Computed values

Crystal  Symmetry  System  Theory  Result  experiment
SrZnSi₂O₆  R3̄, no. 148  on the lattice of SrZnC2O6  HSE06 hybrid DFT  calculated electronic band gap 6.04 eV  -
AgCuHgSnSe₄  Ama2, no. 40  -  r2SCAN meta-GGA  cell volume per atom 26.5 Å³/atom  -
V₂MoO₈  Cmm2, no. 35  +1.5% uniaxial strain along [100], other dimensions held  GLLB-SC  average electron effective mass 1.10 m_e  -
hcp nickel  P6₃/mmc, no. 194  +1.5% shear strain between [0001] and [1-100]  LAK  density of states within about 0.2 eV of the Fermi energy 0.997 states/eV per atom; ⟨vF⟩ 3.783 10⁵ m/s; spin polarization near EF -74.82 %; maximum atom-resolved spin moment 0.778 μB  unstrained Ni (Fm-3m): ordered moment 0.6 μB (for Ni, reduced to saturation at 0 K)
Ba₂OTe  P4/nmm, no. 129  -3% biaxial strain in the (001) plane  HSE06 hybrid DFT  cell volume per atom 30.6 Å³/atom  unstrained Ba2OTe (P4/nmm): volume 31.49 Å³/atom (200 K, diffraction)
Bi4Ge3O12  I4/mmm  +4.5% uniaxial strain along [110]  r2SCAN+D3(BJ)  median of the optical transition energies 6.966 eV; ΔE vs. the undeformed cell 15.33 meV/atom; applied uniaxial stress (σ > 0 for tension) 9.221 GPa  -
WTa₂Al₈  C2/m, no. 12  -3% uniaxial strain along [001], other dimensions held  PET-MAD-S 1.6 (machine-learned potential)  ΔE vs. the undeformed cell 10.97 meV/atom; applied uniaxial stress (σ > 0 for tension) -7.984 GPa  -
Hf₄PtGa  I422, no. 97  -  DFT (PBEsol)  E_form -0.58 eV per atom  -